Simulation summary

formula; symmetry; case; functional; result; lab value
rhombohedral LaAlO3; #167; -; revPBE; "lattice parameter a 5.447 Å; c 13.273 Å"; a = 3.792 Å (pseudocubic perovskite, single crystal, pseudocubic cell)
chalcopyrite MgSiP2; I-42d; -; B3LYP; calculated smallest direct gap 2.75 eV; band gap = 2.03 eV (chalcopyrite)
Tl2Hg3Te4; #15; -; HSE06; formation energy from the elements -0.29 eV atom⁻¹; -
SnNb2O6; #15; -; r²SCAN+rVV10; average volume per atom 12.8 Å³ per atom; volume = 12.87 Å³/atom (diffraction)
TiN; -; -; PBEsol; net magnetization 0.00 μB/atom; -
KTaO3; #221; with r2SCAN cell and atomic positions; QSGW; calculated energy gap 5.05 eV; band gap = 3.6 eV (powder, diffuse reflectance absorption spectroscopy)
chalcopyrite-type ZnGeP2; -; -; rVV10; "lattice parameter a 5.525 Å; c 10.902 Å"; a = 5.465, c = 10.771 Å (chalcopyrite, 298 K)
Tl4CdI6; P4/mnc; -; r²SCAN; formation energy from the elements -0.77 eV atom⁻¹; -
Ni2NbAl; Fm-3m; -; revPBE+D3; net magnetization 0.00 μB/atom; -
beryl (Be3Al2Si6O18); -; -; HSEsol; formation energy from the elements -3.04 eV atom⁻¹; formation enthalpy = -9007 kJ/mol, or -3.2188 eV/atom (beryl, 298 K)
rhombohedral B4C; -; -; r²SCAN+D3; average volume per atom 7.3 Å³ per atom; -
natalyite (NaVSi2O6); -; -; BEEF-vdW; bulk modulus 110 GPa; bulk modulus = 114.7 GPa (single crystal, single-crystal XRD in diamond-anvil cell to 11 GPa)